Simulation summary

crystal & space group & case & theory & remark & result & measured \\
\hline
Al3 C1 Ni9 & P4/mmm & - & MACE-MPA-0 (machine-learned potential) & - & V/N 11.1 Å³/atom & - \\
Ge1 Pd4 Si3 & Pm & +2.4% (001) biaxial strain & GGA-PBE & - & V/N 15.9 Å³/atom & - \\
MgCl2 & P63/mmc & - & HSE06@PBE & - & computed energy gap 4.97 eV & MgCl2 (R-3m): band gap 9.2 eV \\
AlCu & P-6m2 & +1% uniaxial strain along [1-100] & EAM (force field) & - & lowest zone-center optical phonon frequency (negative if imaginary) 159.0 1/cm & - \\
Li5 O16 V8 & P-1 & - & PBE+U & - & magnetic moment per atom 0.03 Bohr magnetons per atom & - \\
In8P3As5 & P2 & - & MACE-MPA-0+D3(BJ) (machine-learned potential) & - & B$_0$ 64 GPa & - \\
C2 Ca1 K2 O6 & R-3m & +1.5% (0001) biaxial strain & LDA & - & V/N 12.9 Å³/atom & unstrained C2 Ca1 K2 O6 (R-3m): volume 13.76 Å³/atom (diffraction) \\
Mo4 S4 Se3 Te1 & P3m1 & - & PET-OMat-S (machine-learned potential) & doubtful: it includes the strain energy of another functional's geometry & E$_{form}$ -0.68 eV/atom & - \\
chalcopyrite AgGaTe$_2$ & - & - & GGA-PBE & - & V/N 31.6 Å³/atom & volume 29.51 Å³/atom (diffraction) \\
RbNiSO4 & P21 & - & PBE+U & - & V/N 16.9 Å³/atom & - \\
Al1 Cu1 Ir1 Ni1 & P4mm & - & GGA-PBEsol & - & V/N 12.2 Å³/atom & - \\
C1 N1 Nb1 V1 & R3m & - & GGA-PBE & - & V/N 10.1 Å³/atom & - \\
wurtzite InSb & - & - & GGA-PBEsol & - & isotropic aggregate V$_S$ 1.881 km s⁻¹; θ$_D$ from elastic constants 191.8 K & InSb (F-43m): transverse speed of sound 1.91 km/s (293 K), Debye temperature 202 K \\
CrW3C2N2 & Fmm2 & +1.2% biaxial strain in the (001) plane & SevenNet-0 (machine-learned potential) & - & ΔE vs. the undeformed cell 4.859 meV atom⁻¹; avg. in-plane stress (+ = tension) 6.349 GPa & - \\
F1 Mn1 Sb1 Sr1 & P4/nmm & +0.75% (001) biaxial strain & r²SCAN & - & computed smallest direct gap 1.155 eV & - \\
Se1 Sr4 Te3 & Pm-3m & - & SevenNet-0 (machine-learned potential) & - & E$_{form}$ -1.82 eV/atom & - \\